revPBE predicts that TiVO3 [R3c] (at 5 GPa) has a largest spin moment on one atom of 1.388 μB. PBE+U gives Ag₂BiCr₃O₈ [R3̄m] a largest spin moment on one atom of 2.920 μB. PBEsol predicts that M'-type DyO₄Ta (remark: not the ground state) has a largest spin moment on one atom of 4.853 μB. PBE predicts that goethite (FeHO₂) (under biaxial strain of +3% in the (010) plane) has a largest spin moment on one atom of 3.683 μB, an energy relative to the unstrained cell of 7.364 meV/atom and a mean in-plane stress, positive in tension of 4.393 GPa. In experiments on unstrained FeHO2 (Pnma), the ordered moment is 3.8 μB (powder, for Fe, quoted from Bocquet and Kennedy). rVV10 gives C₂FeN₂S₂ [P1̄] (under biaxial strain of +1.6% in the (001) plane) a largest spin moment on one atom of 1.607 μB, an energy relative to the unstrained cell of 2.694 meV/atom and a mean in-plane stress, positive in tension of 1.702 GPa. Experimentally, unstrained C2FeN2S2 (C2/m) has an ordered moment of 4.95 μB (for Fe, 10 K, neutron powder diffraction). PW91 gives CuSn3O4 [Fmm2] a largest spin moment on one atom of 0.441 μB. PBE gives Zr2Ni3Ge2Si2 [Cmce] a largest spin moment on one atom of 0.000 μB. r²SCAN gives B₃Ni₄O₁₀Sb [Cm] a largest spin moment on one atom of 1.700 μB. PBEsol+U predicts that Cu₂Li₂O₆Te [C2/m] has a largest spin moment on one atom of 0.702 μB. HSEsol gives a 2D slab of HfS₄V a largest spin moment on one atom of 1.395 μB. r²SCAN gives Cl₆LaPr [P6̄] a largest spin moment on one atom of 1.854 μB. PBE gives MnSSeZn [P3m1] (under biaxial strain of -1.6% in the (0001) plane) a largest spin moment on one atom of 4.248 μB, an energy relative to the unstrained cell of 4.036 meV/atom and a mean in-plane stress, positive in tension of -1.615 GPa. AM05 gives Sr2TiMnO6 [P4/mmm] (on the lattice of Ca2TiMnO6) a largest spin moment on one atom of 2.426 μB. PBE predicts that NbO₄V [I4̄m2] (antiferromagnetic order between adjacent (001) planes) has a largest spin moment on one atom of 1.374 μB. HSE06 predicts that SrCaRuO4 [I4mm] has a largest spin moment on one atom of 1.112 μB. LDA+U gives In2Mn2O7 [Fd-3m] (spins ferromagnetic) a largest spin moment on one atom of 3.024 μB.